Relaxed structures from a DFT study of interstitial Mn in MgO (Fm-3m)

They can include metastable forms and reference structures, such as a clean host or a free molecule. Learned potentials proposed many of the starting structures, and made any amorphous part.

A periodic cell (Mg39MnO39, charge +3, atomic moments summing to 3.8 μB), relaxed in r2SCAN with forces of up to 0.11 eV/Å left:
79
Lattice="-6.306 4.204 6.306 -6.306 -6.306 4.204 6.306 4.204 6.306" pbc="T T T"
Mg -0.313 -0.269 0.22
O -2.083 -2.119 2.073
Mg -2.151 -0.005 2.126
O 0.014 -0.021 2.1
O -4.154 2.161 4.132
O -4.169 -2.093 4.158
Mg -2.022 -2.065 4.171
Mg -4.205 -0.04 4.164
O -2.094 -0.001 4.169
Mg 0.042 -0.017 4.179
Mg -1.965 2.032 4.17
O 0.056 2.085 4.167
Mg 2.127 2.084 4.184
Mg -3.907 -3.984 4.412
O -4.203 0.016 6.24
Mg -2.161 -0.008 6.214
O 0.005 -0.013 6.243
Mg 0.036 2.147 6.228
Mg -6.275 -4.212 6.294
O -4.167 -4.224 6.306
O -6.247 -2.117 6.251
Mg -4.19 -2.064 6.316
O -2.109 -2.106 6.268
Mg -6.284 -0.011 6.265
O -6.297 2.059 6.278
Mg -4.18 2.074 6.3
O -2.075 2.099 6.259
O 2.103 2.065 6.3
Mg -2.004 4.199 6.3
O 4.126 4.186 6.309
Mg -0.314 0.243 8.118
O -8.254 -2.127 8.365
Mg -6.222 -2.102 8.37
O -4.19 -2.107 8.381
Mg -2.16 -2.113 8.383
Mg -8.307 0.005 8.373
O -6.265 -0.008 8.375
Mg -4.208 0.006 8.376
O -2.181 0.024 8.357
Mg -6.278 2.045 8.43
O -4.206 2.129 8.358
O 0.01 2.122 8.365
Mg 2.123 2.129 8.37
Mg -2.151 2.164 8.375
Mg -4.181 4.2 8.427
O -2.093 4.215 8.372
Mg 0.018 4.209 8.386
O 2.104 4.199 8.395
O -10.417 -2.133 10.357
Mg -4.182 2.092 10.44
O -6.267 -2.1 10.486
Mg -4.209 -2.115 10.48
O -8.32 0.003 10.49
Mg -6.266 -0.006 10.493
O -4.195 0.012 10.48
Mg -2.133 0 10.479
O -0.007 -0.001 10.486
O -6.262 2.098 10.505
O -2.085 2.092 10.466
Mg 0.024 2.118 10.465
O -4.177 4.17 10.502
Mg -2.08 4.194 10.484
O 0.027 4.21 10.475
O -2.1 6.291 10.505
Mg -0.031 6.29 10.487
Mg -4.195 -0.073 12.512
Mg -1.965 2.089 12.504
Mg -8.337 -0.008 12.647
O -6.271 0.01 12.612
O -2.081 -0.003 12.586
O -4.155 2.047 12.649
Mg -6.339 2.086 12.584
Mg -4.184 4.204 12.554
O -2.087 4.16 12.589
Mg -2.155 6.224 12.582
Mn -3.866 1.898 14.486
O -6.424 2.108 14.701
O -4.11 4.072 14.656
Mg -5.3 3.134 15.721

A periodic cell (Mg39MnO39, atomic moments summing to 2.9 μB), relaxed in r2SCAN with forces of up to 0.33 eV/Å left:
79
Lattice="-6.306 4.204 6.306 -6.306 -6.306 4.204 6.306 4.204 6.306" pbc="T T T"
O -2.105 -2.112 2.075
Mg -2.091 -0.002 2.086
O 0.033 0.004 2.065
Mg -4.66 -0.442 4.13
Mg -4.208 -4.241 4.175
O -4.247 -2.257 4.182
Mg -2.073 -2.159 4.187
O -1.848 -0.225 4.179
Mg 0.086 -0.017 4.182
Mn -3.148 1.062 4.178
Mg 2.151 2.11 4.183
O 0.171 2.152 4.178
Mg -1.645 2.552 4.226
Mg -6.258 -4.22 6.257
O -4.187 -4.211 6.282
O -6.306 -2.097 6.28
Mg -4.188 -2.134 6.303
O -2.106 -2.111 6.288
O -4.295 -0.079 6.316
Mg -6.349 0.026 6.303
Mg -2.087 0.01 6.273
O 0.029 0.015 6.289
O -6.336 2.11 6.29
Mg -4.212 2.117 6.27
Mg 0.064 2.106 6.326
O 2.122 2.087 6.277
O -1.978 2.227 6.335
O 1.982 4.092 8.328
Mg -0.059 4.211 8.336
O -4.163 -2.081 8.399
Mg -2.106 -2.073 8.383
Mg -6.169 -1.957 8.374
O -8.361 -1.937 8.378
Mg -8.401 0.048 8.385
O -6.289 0.049 8.394
Mg -4.186 0.029 8.38
O -2.114 0.025 8.367
Mg -0.018 0.001 8.373
Mg 2.105 2.049 8.351
Mg -6.295 2.121 8.391
O -4.188 2.11 8.361
Mg -2.1 2.123 8.372
O -0.005 2.088 8.418
Mg -4.195 4.205 8.373
O -2.118 4.231 8.385
O -6.298 -2.076 10.447
O -10.504 -2.081 10.486
Mg -4.204 -2.111 10.494
O -2.115 -2.097 10.505
Mg -8.408 -2.036 10.515
O -8.398 0.011 10.492
Mg -6.285 0.012 10.493
O -4.189 -0.013 10.498
Mg -2.118 -0.017 10.485
O -0.015 -0.036 10.472
Mg -0.134 1.97 10.491
O -6.246 2.063 10.487
Mg -4.197 2.086 10.483
O -2.139 2.092 10.468
O -4.184 4.196 10.478
Mg -2.149 4.207 10.479
O -0.169 4.167 10.485
O -2.119 6.326 10.49
Mg -0.083 6.336 10.48
O 1.851 6.545 10.482
O -2.006 0.091 12.548
Mg -8.411 0.014 12.59
O -6.332 -0.003 12.576
Mg -4.216 0.003 12.593
Mg -6.305 2.108 12.586
O -4.199 2.123 12.578
Mg -2.117 2.146 12.564
Mg -4.198 4.202 12.582
O -2.115 4.223 12.585
Mg -2.108 6.318 12.595
O -6.363 2.154 14.685
Mg -4.23 2.172 14.679
O -4.212 4.206 14.68
Mg -6.314 2.095 16.781

A periodic cell (Mg39MnO39, charge -1, net moment 4 μB), relaxed in DD-RSH-CAM:
79
Lattice="-6.306 4.204 6.306 -6.306 -6.306 4.204 6.306 4.204 6.306" pbc="T T T"
Mg -1.974 -0.128 2.023
O -2.101 -2.158 2.094
O 0.081 -0.075 2.095
Mg -4.19 -4.235 4.161
O -4.204 -2.146 4.235
Mg -2.123 -2.112 4.191
O -2.085 -0.048 4.231
Mg 0.002 -0.006 4.196
Mg 2.136 2.098 4.218
Mg -4.287 -0.123 4.323
O 0.113 2.105 4.254
Mg -1.773 2.281 4.527
O -4.443 1.906 4.552
Mg -6.181 -4.241 6.275
O -4.172 -4.209 6.295
O -6.277 -2.131 6.315
Mg -4.197 -2.133 6.328
O -2.14 -2.092 6.32
Mg -6.336 -0.03 6.314
Mg -2.134 0.02 6.322
O -0.079 0.083 6.32
O 2.126 2.079 6.318
O 4.205 4.147 6.269
Mg -6.283 4.183 6.284
O -4.186 4.189 6.317
O -4.208 -0.075 6.38
O -6.377 2.078 6.367
Mg -4.236 2.082 6.408
O -2.066 2.117 6.415
Mg 0.086 2.11 6.407
Mg -2.09 4.235 6.384
O 0.05 4.197 6.36
Mg 2.125 4.213 6.369
Mg -6.22 -2.076 8.418
O -4.183 -2.129 8.426
Mg -2.11 -2.119 8.424
Mg -8.422 -0.046 8.381
O -6.302 -0.009 8.381
Mg -4.195 -0.022 8.401
O -2.098 -0.018 8.42
Mg 0.025 -0.024 8.407
Mg -6.315 2.064 8.398
O -4.186 2.098 8.395
Mg -2.063 2.089 8.431
O 0.022 2.08 8.438
Mg 2.127 2.059 8.436
O 2.128 4.043 8.439
Mg -4.181 4.212 8.386
O -2.089 4.197 8.421
Mg 0.054 4.212 8.438
O -8.225 -2.046 8.582
Mn 3.022 5.877 9.318
Mg -6.42 -0.022 10.404
O -4.271 0.018 10.379
O 0.081 -0.027 10.439
O -6.383 2.081 10.439
Mg -4.212 2.238 10.374
O -4.186 4.269 10.43
O -8.442 0.003 10.512
Mg -2.083 -0.032 10.479
Mg -0.008 2.05 10.519
O -2.107 2.078 10.489
O -0.044 4.136 10.521
Mg -2.098 4.175 10.514
O -2.1 6.286 10.512
Mg -0.039 6.282 10.53
Mg -4.663 0.54 12.166
O -4.534 2.4 12.304
O -1.731 -0.199 12.379
Mg -8.43 -0.001 12.616
O -6.449 0.021 12.555
Mg -2.109 1.962 12.626
Mg -6.461 2.249 12.604
Mg -4.21 4.242 12.59
O -2.112 4.16 12.604
Mg -2.106 6.267 12.61
Mg -4.186 1.976 14.677
O -6.331 2.088 14.701
O -4.186 4.172 14.688
